[revTPSS] tetragonal rutile VO₂, applied [001]–[110] shear of +2.25%: theoretical band gap = 0.0 eV [lab value: unstrained VO2 (monoclinic M1, P21/c): band gap 0.6 eV]
[PBE+D3(BJ)] InGa3Se3S [P3m1], -0.8% biaxial strain in the (0001) plane: volume = 24 Å³/atom